Within DFT (PBE), Ag$_{6}$CuLiO$_{4}$ (C2, No. 5) (+2% biaxial strain in the (010) plane) is found to have an atomic volume of 15.0 A^3/atom. Within HSE06@PBE, Sb4SeTe5 (P1) (+3% biaxial strain in the (100) plane, other dimensions held) is found to have a calculated energy gap of 0.53 eV. Within LAK, NiPtSi$_{2}$ (Pmn2$_{1}$, No. 31) is found to have an electronic density of states near the Fermi level (within about 0.2 eV) of 0.271 states/eV per atom. Lu3CuS3Te2 (P-62m) (-3% biaxial strain in the (10-10) plane) was studied in MACE-MPA-0 (machine-learned potential), where its strain energy equals 2.007 meV per atom and its mean in-plane stress σ$_{∥}$ (positive = tensile) equals -0.829 GPa. Within DFT (PBEsol), MnSnNBi (P3m1) (remark: not the ground state) is found to have an electronic density of states near the Fermi level (within about 0.2 eV) of 0.542 states/eV per atom, a Fermi-surface average of v$_{F}$ of 3.643 10⁵ m/s, a spin polarization near E$_{F}$ of -2.38 % and a highest spin magnetic moment among all atomic sites of 3.638 μ_B. Within DFT (PBE), HgZn$_{3}$Te$_{4}$ (R3m, No. 160) is found to have a calculated energy gap of 0.23 eV. Zn$_{2}$Co$_{6}$BN (P4/mmm, No. 123) was studied in MACE-MPA-0 (machine-learned potential), where its B$_{0}$ equals 202 GPa. Within DFT (r2SCAN), LaAlO3 (Imma) is found to have an E$_{f}$ of -3.69 eV/atom. Measurements on La2Al2O6 (R-3c) find a formation enthalpy of -3588 kJ/mol (298 K). Cu$_{2}$Se (Pn-3m, No. 224) was studied in PBEsol+D3, where its atomic volume equals 22.4 A^3/atom. In experiments on Cu2Se (F-43m), the volume is 16.60 Å³/atom (diffraction). Within PET-OMat-S (machine-learned potential), SiGe (P6$_{3}$/mmc, No. 194) is found to have an atomic volume of 18.4 A^3/atom. Within MACE-MPA-0 (machine-learned potential), SnZrPb$_{2}$O$_{6}$ (P4mm, No. 99) is found to have a min. optical phonon freq. at Γ (imag. as negative) of -54.26 cm-1. InNaB$_{2}$C$_{2}$ (P-3m1, No. 164) was studied in DFT (PBEsol), where its atomic volume equals 10.8 A^3/atom. Within DFT (PBE), In$_{2}$AlScO$_{6}$ (R3, No. 146) (-1.5% uniaxial strain along [0001]) (remark: doubtful) is found to have a hole effective mass (harmonic mean over directions) of 2.941 m_0. Mg$_{3}$S$_{2}$Se (P3m1, No. 156) was studied in MACE-MPA-0+D3(BJ) (machine-learned potential) (remark: without LO-TO splitting), where its highest phonon wavenumber at q = 0 (without LO–TO splitting) equals 371 cm-1. Ru$_{2}$TaTi (Fm-3m, No. 225) was studied in DFT (r2SCAN), where its atomic volume equals 15.2 A^3/atom. Within optB88-vdW, TiGeO$_{4}$ (Cmmm, No. 65) (-0.8% biaxial strain in the (001) plane) is found to have an atomic volume of 10.2 A^3/atom. Within DFT (PBE), Zn$_{3}$CdSTe$_{3}$ (Pm, No. 6) (+2% biaxial strain in the (001) plane) is found to have a d$_{max}$ from Te to its first coordination shell of 2.879 angstrom and a strain perpendicular to the (001) plane of -1.775 %. AlGaSc$_{2}$O$_{6}$ (P-6m2, No. 187) was studied in mBJ, where its hole effective mass (harmonic mean over directions) equals 1.418 m_0. Mo$_{2}$Sn$_{2}$Se$_{7}$Te (Pm, No. 6) was studied in PBE+D3(BJ), where its mean distance between the tin site and the 6 closest atoms equals 2.810 angstrom. Bi$_{4}$Au$_{2}$YLa (P4mm, No. 99) (+1% uniaxial strain along [100]) was studied in PET-OMat-S (machine-learned potential), where its atomic volume equals 27.7 A^3/atom. Within DFT (PBEsol), InNi$_{2}$Sb (Fm-3m, No. 225) is found to have a unit-cell edge length a of 6.303 angstrom, a ρ$_{calc}$ of 9.391 g/cm3, a mean nearest-neighbour (NN) spacing of 2.729 angstrom, a d$_{min}$(In–first shell) of 2.729 angstrom and a d$_{max}$ from In to its first coordination shell of 2.729 angstrom. Within DFT (PBEsol), Sr2CdOsO6 (Fm-3m) is found to have an electronic density of states near the Fermi level (within about 0.2 eV) of 0.397 states/eV per atom, a spin polarization near E$_{F}$ of 93.56 % and a highest spin magnetic moment among all atomic sites of 1.291 μ_B. ZrTi3NbN5 (I4mm) was studied in DFT (PBEsol), where its atomic volume equals 10.1 A^3/atom. NbNiAgO$_{4}$ (P4$_{3}$22, No. 95) was studied in PBE+U, where its total magnetic moment per atom equals 0.29 Bohr magnetons per atom. GaCd$_{3}$N (Pm-3m, No. 221) was studied in WC, where its atomic volume equals 18.8 A^3/atom. Within Stillinger-Weber (force field), Cd$_{3}$ZnS$_{4}$ (Cm, No. 8) is found to have an atomic volume of 23.5 A^3/atom. Within DFT-LDA, Ni3Ga2Sn2 (Cm) is found to have an electronic density of states near the Fermi level (within about 0.2 eV) of 0.451 states/eV per atom. A sheet of NbMoS4 was studied in SCAN, where its valence band maximum below the vacuum level equals 6.11 eV. Within DFT-LDA, TiMnO$_{3}$ (Imma, No. 74) (remark: not the ground state) is found to have a highest spin magnetic moment among all atomic sites of 4.657 μ_B. When TiMnO3 (trigonal, R-3) is measured, the ordered moment is 4.55 μB (for Mn, 4.2 K). Within PET-OMat-S (machine-learned potential), Zr3Ag4Ge2 (P-62m) (remark: without LO-TO splitting) is found to have a highest phonon wavenumber at q = 0 (without LO–TO splitting) of 212 cm-1. Within DFT (r2SCAN), Ga$_{3}$In$_{4}$As$_{3}$Sb$_{4}$ (Cm, No. 8) is found to have an atomic volume of 29.5 A^3/atom. Within MACE-MPA-0 (machine-learned potential), AgIO$_{3}$ (P6$_{3}$, No. 173) is found to have an E$_{f}$ of -0.46 eV/atom. Measurements on AgIO3 (Pca21) find a formation enthalpy of -41.8 kcal/mol, or -0.363 eV/atom.